Simulation summary

L10 CoPt, uniaxial strain ∥ [001]: -1% by TM → density of states within about 0.2 eV of the Fermi energy 0.880 states/eV per atom, average Fermi velocity 4.298 10⁵ m/s, spin polarization around the Fermi energy -55.97 %, maximum spin magnetic moment on a single atom 1.940 μ_B, energy relative to the unstrained structure 1.019 meV atom⁻¹, σ (uniaxial, tension positive) -2.466 GPa [observed: CoPt (P4/mmm): ordered moment = 1.7 μB (for Co, on a powder)]
Cu3Au-type MnPt3 by HSE12s → density of states within about 0.2 eV of the Fermi energy 0.447 states/eV per atom, spin polarization around the Fermi energy 7.60 %, maximum spin magnetic moment on a single atom 4.468 μ_B [observed: ordered moment = 3.72 μB (for Mn, Mn site, incompletely ordered alloy, polarized neutron diffraction)]
L21 TaCo2Al, (001)-plane biaxial strain: -1.5% by DFT-PBEsol → density of states within about 0.2 eV of the Fermi energy 0.515 states/eV per atom, average Fermi velocity 2.726 10⁵ m/s, spin polarization around the Fermi energy 10.14 %, maximum spin magnetic moment on a single atom 0.950 μ_B, energy relative to the unstrained structure 5.770 meV atom⁻¹, half-trace of the in-plane stress tensor (compression negative) -4.295 GPa [observed: unstrained TaCo2Al (Fm-3m): ordered moment = 0.75 μB (for Co)]
TiTa4Mo (space group C2/m), uniaxial strain ∥ [100]: -0.75% by DFT-PBEsol → density of states within about 0.2 eV of the Fermi energy 1.310 states/eV per atom, energy relative to the unstrained structure 0.500 meV atom⁻¹, σ (uniaxial, tension positive) -1.288 GPa